Simulation summary

Sn₂PbGeSe₈ (P2/m, #10), [100], [010] shear strain component = +3% by LDA → near-Fermi-level density of states (DOS, window half-width ≈ 0.4 eV) 0.558 states/eV per atom
CsCl-type cesium iodide (Pm3̄m, #221) by r2SCAN → atomic volume 49.1 A^3/atom [experimental value: volume 47.62 Å³/atom (diffraction)]
YHgO₆I (P312, #149), using the AcHgO₆I cell parameters by PBEsol (remark: without LO-TO splitting) → highest optical phonon frequency at Γ 609 cm-1
CZTS (Cu₂ZnSnS₄) (I4̄, #82), +1% uniaxial deformation along [001] by r2SCAN (remark: without LO-TO splitting) → highest optical phonon frequency at Γ 344 cm-1 [experimental value: unstrained Cu2ZnSnS4 (I-4): highest zone-centre phonon 352 cm⁻¹ (single crystal, polarised Raman scattering)]
PtRh₂Cu (Cmmm, #65) by MS-PBEl (remark: doubtful: it includes the strain energy of another functional's geometry) → formation energy per atom 0.02 eV/atom
LaHfNi₂Ge₂ (P3̄m1, #164) by LDA → atomic volume 17.4 A^3/atom
GeSi₃ (P3m1, #156) by HSE06 → computed electronic band gap 0.96 eV
ScPdSn (F4̄3m, #216), using the ScNiSn cell parameters by PBEsol → near-Fermi-level density of states (DOS, window half-width ≈ 0.2 eV) 0.890 states/eV per atom, Fermi velocity averaged over the Fermi surface 3.462 10⁵ m/s
SrZn₂AlSi (Imm2, #44) by HSE06 → near-Fermi-level density of states (DOS, window half-width ≈ 0.2 eV) 0.182 states/eV per atom, polycrystalline shear modulus in the Voigt-Reuss-Hill approximation 50.54 GPa, VRH Young's modulus 119.3 GPa, Poisson's ratio (Voigt–Reuss–Hill average) 0.180, speed of sound (longitudinal, polycrystalline) 5.331 km/s, speed of sound (shear waves, polycrystal) 3.329 km/s
Pt2AuAg3 (P4/mmm), at 3 GPa by r2SCAN → atomic volume 16.2 A^3/atom
Sr5MgO6 (C2/m) by PBEsol+D3 (remark: doubtful: it includes the strain energy of another functional's geometry) → formation energy per atom -2.75 eV/atom
L12 ZrPt3 (Pm-3m), +0.75% biaxial strain in the (001) plane by HSE06 → wavenumber of the lowest-lying optical phonon at the Brillouin zone centre (negative if imaginary) 110.4 cm-1
SiGeO4 (P21212) by HSE06 → computed electronic band gap 5.53 eV
NiAs-type IrSn (P63/mmc) by r2SCAN → near-Fermi-level density of states (DOS, window half-width ≈ 0.4 eV) 0.416 states/eV per atom
Y₂IrSi (Amm2, #38), +2% strain along the [001] axis, no transverse cell relaxation by HSE06 → computed electronic band gap 0.00 eV
zinc silicate (Zn₂SiO₄) (I4̄2m, #121) by r2SCAN (remark: doubtful: two programs disagree under PBEsol) → c-axis κ_lat at room temperature 23.53 W/m·K
Sc₃Ru₂Zn (P4/mmm, #123) by r2SCAN → e-ph resistivity at room temperature (I ∥ ab) 11.29 μΩ cm, c-axis electron-phonon resistivity at room temperature 12.26 μΩ cm, λ 0.352, electronic MFP λe (T = 300 K) 9.286 nm
SnTiGe2Te2 (P4mm), -1.2% uniaxial strain along [001] by HSE06 → computed electronic band gap 0.00 eV
PdB₃ (P6̄m2, #187) by HSE06 → atomic volume 8.6 A^3/atom
Ga₂Al₂P₃Sb (R3m, #160), [0001], [11̄00] shear strain component = +4.5% by HSE06 → nearest-neighbor distance averaged over all atoms 2.395 angstrom, shortest Al–X distance (X in the first shell) 2.368 angstrom, maximum distance from Al to its first-shell neighbors 2.559 angstrom
NaAsTe2 (R3m) by TPSS → atomic volume 29.4 A^3/atom
Al₂GaBAs₄ (Pmm2, #25) by r2SCAN+rVV10 → formation energy per atom -0.32 eV/atom
Ti₃Mg₅ (Pmmm, #47) by TM → atomic volume 19.5 A^3/atom
Cd₅S₄Te (I4̄, #82) by PET-OMat-S+D3(BJ) (machine-learned potential) → bulk modulus 54 GPa